Computed values

- HgGeS (space group P3m1): rVV10 bulk modulus 24 GPa
- orthorhombic SrO₂ (strontium dioxide) (space group No. 63), +0.75% uniaxial strain along [001]: DFT (LDA) average ε_∞ 2.880, mean long-wavelength refractive index 1.697
- monoclinic CsLiMgS₂ (space group No. 12): DFT-PBEsol minimum optical phonon frequency ω_min at the Γ point (imaginary modes negative) 43.50 1/cm, average ε_∞ 4.023, mean long-wavelength refractive index 2.006
- tetragonal Ag₂CdGeS₄ (space group No. 82), +2.25% biaxial strain in the (001) plane, other dimensions held: DD-RSH-CAM calculated smallest valence-to-conduction band gap at the same k-point 2.398 eV [experiment: unstrained Ag2CdGeS4 (Pna21): band gap 2.32 eV (UV/vis/NIR diffuse reflectance)]
- cubic HfRuSb (space group No. 216): DFT (LDA) volume 20 Å3/atom
- monoclinic SnGeSi₆ (space group No. 8): DFT-PBEsol volume 22 Å3/atom
- monoclinic LaYBi₂ (space group No. 12): DFT-HSE06 density of states N(E) averaged over approximately E_F ± 0.4 eV 0.106 states/eV per atom
- trigonal CaGaPO (space group No. 156): DFT-r2SCAN volume 18 Å3/atom
- orthorhombic Ca₃SeC₃ (space group No. 65), +1.5% uniaxial strain along [010]: PBEsol+D4 (remark: without LO-TO splitting) highest Γ-point phonon frequency 1661 1/cm
- La2Ag2ZnHgGa4 (space group C222): r2SCAN+SOC volume 21 Å3/atom
- monoclinic Pb₄SnTe₅ (space group No. 12): DFT (LDA) calculated energy gap 0.4 eV [experiment: Pb0.8Sn0.2Te (alloy, Fm-3m): band gap 0.21 eV (300 K, p-type, near-surface region, from extrapolation of capacitance curve, electrolyte capacitance-voltage)]
- Ti2Rh (space group I4/mmm), -3.6% biaxial strain in the (001) plane, other dimensions held: PET-OMAD-S (machine-learned potential) energy difference ΔE with respect to the unstrained lattice 46.92 meV/atom, average in-plane normal stress (+ tensile, − compressive) -15.39 GPa
- Na3MoO3F3 (space group R3), -4.5% biaxial strain in the (0001) plane, other dimensions held: DFT-HSE06 calculated energy gap 5.7 eV
- NaBaAgGeSe4 (space group I-4): DFT-PBEsol formation energy from the elements -0.9 eV atom⁻¹
- rhombohedral RbCd₂BO₃Cl₂ (space group No. 155): HISS elastic stiffness c33 22.52 GPa, elastic stiffness c44 5.07 GPa, highest Γ-point phonon frequency of the simulation cell 1294 1/cm, Poisson's ratio ν_H in the Hill approximation 0.324, polycrystalline longitudinal elastic wave velocity v_l 3.450 km/s, shear sound speed (polycrystalline) 1.759 km/s
- α-cristobalite SiO2 (space group P41212): DFT-r2SCAN bulk modulus 14 GPa [experiment: bulk modulus 11.5 GPa (single crystal, X-ray diffraction under pressure)]
- tetragonal SrAl₂Te₄ (space group No. 97), on the lattice of CaAl2Te4: DFT-r2SCAN calculated energy gap 1.9 eV
- monoclinic HfTiNi₂Si₈ (space group No. 10): HSEsol+SOC volume 15 Å3/atom
- cubic TiV₃CN₃ (space group No. 221): SevenNet-l3i5 (machine-learned potential) (remark: without LO-TO splitting) highest Γ-point phonon frequency 572 1/cm
- rhombohedral Ge₃Si₁₁ (space group No. 160), +2.4% uniaxial strain along [1-100], other dimensions held: DFT-HSE06 calculated energy gap 1.0 eV
- trigonal Ga₃Al₃P₅As (space group No. 156): DFT-r2SCAN effective mass of electrons 0.32 m_e
- orthorhombic Pd₅PtGe₃ (space group No. 38): PET-OMat-S (machine-learned potential) formation energy from the elements -0.5 eV atom⁻¹
- cubic CaMg (space group No. 221): DFT-PBEsol room-temperature resistivity 9 micro-ohm cm
- orthorhombic NbNiAl₂ (space group No. 59): DFT-r2SCAN room-temperature resistivity 77 micro-ohm cm